DFT results

DFT (PBEsol) predicts that hexagonal TiB2 (-2% (11-20) biaxial strain) has a lattice constant a of 2.978 Å, a lattice constant c of 3.123 Å, a density of 4.751 g/cm³, a mean distance to the nearest neighbour of 1.913 Å, a shortest distance from Ti to its first shell of neighbours of 2.312 Å and a longest distance from Ti to its first shell of neighbours of 2.340 Å. Experiment gives unstrained TiB2 (AlB2 type, P6/mmm) a = 3.03, c = 3.21 Å. Experiment gives unstrained TiB2 (P6/mmm) a density of 4.5 g/cm³ (pore-free).

PBE+U gives SrFe3V4O12 [No. 12] a lattice constant a of 10.56 Å, a lattice constant b of 7.589 Å, a lattice constant c of 7.506 Å and a β of the conventional cell of 134.6 °.

DFT (r2SCAN) predicts that RbPbI2Br [No. 47] (1.5 GPa, Pmmm initial configuration) has a lattice constant a of 4.363 Å, a lattice constant b of 5.714 Å, a lattice constant c of 8.340 Å, a density of 5.002 g/cm³, a mean distance to the nearest neighbour of 3.230 Å and a shortest distance from Pb to another atom of 2.857 Å.

DFT (PBEsol) predicts that CoAgCu2 [No. 25] has a lattice constant a of 2.562 Å, a lattice constant b of 4.238 Å, a lattice constant c of 4.633 Å, a density of 9.701 g/cm³ and a mean distance to the nearest neighbour of 2.529 Å.

DFT (r2SCAN) predicts that Ba6SiGeO10 [No. 121] (-0.5% (110) biaxial strain) has a lattice constant a of 7.306 Å, a lattice constant c of 11.40 Å, a density of 5.919 g/cm³, a mean distance to the nearest neighbour of 2.135 Å, a shortest distance from Si to its first shell of neighbours of 1.645 Å and a longest distance from Si to its first shell of neighbours of 1.646 Å.

DFT (PBE) predicts that GeSiO4 [No. 18] (P = 4 GPa) has a lattice constant a of 4.220 Å, a lattice constant b of 4.677 Å, a lattice constant c of 5.238 Å, a density of 5.290 g/cm³, a mean distance to the nearest neighbour of 1.819 Å and a shortest distance from Si to its first shell of neighbours of 1.791 Å.

PBE+D3(BJ) predicts that PbGa4Te7 [No. 164] (-4.5% (0001) biaxial strain) has a lattice constant a of 3.944 Å, a lattice constant c of 23.40 Å, a density of 7.267 g/cm³, a mean distance to the nearest neighbour of 2.810 Å, a shortest distance from Te to its first shell of neighbours of 2.717 Å and a longest distance from Te to its first shell of neighbours of 3.168 Å.

DFT (r2SCAN) predicts that YNbO4 [Cmmm] has a lattice constant a of 6.909 Å, a lattice constant b of 7.121 Å, a lattice constant c of 3.233 Å, a density of 5.133 g/cm³ and a mean distance to the nearest neighbour of 2.023 Å. When YNbO4 (C2/c) is measured, the density is 5.52 g/cm³.

DFT (PBEsol) gives La3Ag [No. 194] (P = 3 GPa) a lattice constant a of 7.012 Å, a lattice constant c of 5.093 Å, a density of 8.033 g/cm³, a mean distance to the nearest neighbour of 3.179 Å, a shortest distance from Ag to its first shell of neighbours of 3.179 Å and a longest distance from Ag to its first shell of neighbours of 3.508 Å.

DFT (PBEsol) gives Co2IrPd2Si5 [No. 99] a lattice constant a of 2.845 Å, a lattice constant c of 15.21 Å, a density of 8.951 g/cm³, a mean distance to the nearest neighbour of 2.469 Å, a shortest distance from Pd to its first shell of neighbours of 2.599 Å and a longest distance from Pd to its first shell of neighbours of 3.096 Å.

DFT (PBE) predicts that Cs2RbF3 [No. 139] (+2.4% (110) biaxial strain) has a lattice constant a of 4.273 Å, a lattice constant c of 18.43 Å, a density of 4.033 g/cm³, a mean distance to the nearest neighbour of 2.943 Å, a shortest distance from Rb to its first shell of neighbours of 2.920 Å and a longest distance from Rb to its first shell of neighbours of 3.078 Å.

DFT (PBEsol) predicts that Cd4Mg3ZnTe8 [No. 119] (P = 1 GPa) has a lattice constant a of 9.030 Å, a lattice constant c of 12.67 Å, a density of 5.170 g/cm³, a mean distance to the nearest neighbour of 2.723 Å, a shortest distance from Zn to its first shell of neighbours of 2.647 Å and a longest distance from Zn to its first shell of neighbours of 2.647 Å.

DFT (r2SCAN) predicts that MgNiFe4O8 [No. 160] (-0.8% (0001) biaxial strain) (remark: not the ground state) has a lattice constant a of 5.924 Å, a lattice constant c of 14.61 Å, a density of 4.875 g/cm³, a mean distance to the nearest neighbour of 1.949 Å, a shortest distance from O to its first shell of neighbours of 1.904 Å and a longest distance from O to its first shell of neighbours of 2.075 Å.

DFT (PBE) predicts that Y2LuScO6 [No. 156] (P3m1 ordering, 40% unlike pairs) has a lattice constant a of 3.584 Å, a lattice constant c of 11.59 Å, a density of 6.357 g/cm³ and a mean distance to the nearest neighbour of 2.211 Å.

DFT (PBEsol) predicts that zinc-blende CdTe (ε_[111] = -1%, uniaxial) has a lattice constant a of 6.484 Å, a density of 5.848 g/cm³, a mean distance to the nearest neighbour of 2.804 Å, a shortest distance from Cd to its first shell of neighbours of 2.804 Å, a longest distance from Cd to its first shell of neighbours of 2.809 Å and a mean transverse strain of 0.301 %. When unstrained CdTe (F-43m) is measured, the density is 5.85 g/cm³ (polycrystal, hot-pressed). When unstrained CdTe (zincblende, F-43m) is measured, a = 6.481 Å (298 K).

DFT (PBE) gives Ta7Fe3B8 [P6/mmm] a lattice constant a of 8.302 Å and a lattice constant c of 3.306 Å. Experiment gives it a = 8.279, c = 3.293 Å (hexagonal Nb7Fe3B8 type, powder X-ray diffraction).